Q: What does PW91 give for ordered W₀.₇₅Mo₀.₂₅O₃ (I4mm) ((001)-plane biaxial strain: -2.4%) (remark: doubtful: the gap is so narrow that the bands may be inverted)?
A: The hole effective mass m_h* harmonically averaged over directions is 1.558 m₀.

Task: estimate the PBEsol result for Co₂Cu (I4/mcm).
Answer: net magnetization 1.12 Bohr magnetons per atom

Q: What does PBEsol give for an isolated sheet of MgFeClBr₃ (uniaxial ΔL/L_0 = +1% along the in-plane direction orthogonal to a shortest lattice vector)?
A: The density of states within about 0.2 eV of the Fermi energy is 0.661 states/eV per atom, the spin polarisation of the electronic states near the Fermi level is -100 %, the largest on-site spin moment is 3.457 Bohr magnetons, the energy difference ΔE with respect to the unstrained lattice is 0.356 meV per atom and the 2D uniaxial stress σ (positive in tension) is 0.351 N/m.

Q: What does GFN1-xTB (tight binding) give for Ga₂Al₅P₂As₅ (R3m) (-4.5% [11̄00] uniaxial strain)?
A: The V/N is 21.7 Å³/atom.

Task: estimate the PBE+D3(BJ) result for CuAlCl4 (P2/m) (+2.4% uniaxial strain along [100]).
Answer: effective mass of electrons 0.48 m₀

Task: estimate the HSE06@PBE result for a sheet of In4Te2SeS (-0.75% uniaxial strain along a shortest lattice vector).
Answer: calculated bandgap 1.57 eV

Task: estimate the MACE-MPA-0+D3(BJ) (machine-learned potential) result for rutile HfO2 (P42/mnm).
Answer: V/N 12.6 Å³/atom
In the lab, HfO2 (P21/c) shows a volume of 11.53 Å³/atom (diffraction).

Task: estimate the PBEsol result for LiPb₂ReO₆ (Fm3̄m).
Answer: elastic constant C44 55.95 GPa, Poisson's ratio from the Hill-averaged bulk and shear moduli 0.327, longitudinal wave speed c_L in a polycrystal 4.145 km s⁻¹, polycrystalline transverse sound velocity 2.099 km s⁻¹ and Debye temperature Θ_D from the average sound velocity 304.3 K

Task: estimate the PBEsol result for Mg₂CdBeS₄ (Cm).
Answer: bulk elastic modulus 64 GPa

Task: estimate the SevenNet-0 (machine-learned potential) result for TaRuCo₂ (P4/mmm).
Answer: V/N 13.1 Å³/atom

Q: What does LDA give for an isolated sheet of ZrS₂ (+4% uniaxial strain along the shortest lattice vector)?
A: The energy difference ΔE with respect to the unstrained lattice is 12.83 meV per atom and the 2D uniaxial stress σ (positive in tension) is 2.825 N/m.

Task: estimate the PBEsol result for MnPt₂CoB₂ (Cm) ((001)-plane biaxial strain: +2.4%).
Answer: density of states within about 0.2 eV of the Fermi energy 0.741 states/eV per atom, spin polarisation of the electronic states near the Fermi level -30.75 %, largest on-site spin moment 3.004 Bohr magnetons, energy difference ΔE with respect to the unstrained lattice 8.307 meV per atom and direction-averaged in-plane stress σ_ip (positive for tension) 5.447 GPa